Calculated properties

formula  symmetry  case  functional  remark  result  lab value
A15 Nb3In  -  (110) biaxial strain, ε = +1%  MS-B86bl  -  volume 19 Å^3/atom  unstrained Nb3In (Pm-3n): volume = 18.64 Å³/atom (diffraction)
C2HgN2  I-42d  -  HSE06+D3(BJ)  without LO-TO splitting  highest Γ-point phonon frequency 2319 cm-1  highest zone-centre phonon = 2194 cm⁻¹ (infrared spectroscopy)
Dy2CuAu  Fm-3m  -  MS1  -  electronic DOS in a window of about ±0.2 eV centered on the Fermi energy 4.212 states/eV per atom; average band velocity magnitude at EF 0.877 10⁵ m/s; spin polarization near EF -87.56 %; maximum local spin moment 4.562 μB  -
rhombohedral BaTiO3  R3m  -1.6% biaxial strain in the (11-20) plane  HISS  -  computed lowest direct bandgap 4.713 eV  unstrained BaTiO3 (tetragonal, P4mm): smallest direct gap = 3.05 eV (single crystal, 298 K, from k^2 extrapolation, optical absorption edge)